AlB2-type HfB2 in P6/mmm, at 16 GPa / PET-OMAD-S (machine-learned potential) / volume 9 Å³/atom; vs lab value: HfB2 (P6/mmm) at ambient pressure: volume 9.90 Å³/atom (diffraction)
Co<sub>2</sub>PtPdNi<sub>4</sub> in #47 / MACE-MPA-0 (machine-learned potential) / volume 12 Å³/atom
Ti<sub>3</sub>Nb<sub>3</sub>C<sub>4</sub> in #164 / r2SCAN / volume 13 Å³/atom
cubic BaTiO<sub>3</sub>, +1% [001] uniaxial strain / PBEsol / volume 13 Å³/atom; vs lab value: unstrained BaTiO3 (Pm-3m): volume 12.86 Å³/atom (diffraction)
MgHgZnTe<sub>3</sub> in #6 / PBEsol / volume 32 Å³/atom
CsCl-type PdIn, under 2.5 GPa / rSCAN / volume 17 Å³/atom
TaWN in #156 / LAK / volume 13 Å³/atom
Mn<sub>2</sub>CoNi in #47, (010) in-plane biaxial strain of +1.2% / MEAM (force field) / volume 12 Å³/atom
MnVP<sub>2</sub>O<sub>8</sub> in #11 / PBE+U / volume 12 Å³/atom
ordered Sn<sub>0.5</sub>Ge<sub>0.5</sub> in #194 / GFN1-xTB (tight binding) (remark: doubtful: it relaxed to a cell whose proportions differ from the given one's by over 8%) / volume 21 Å³/atom
CuSn3O4 in P4/mmm / MACE-MPA-0 (machine-learned potential) / volume 18 Å³/atom
CsSnClI2 in Pmmm / revTPSS / volume 43 Å³/atom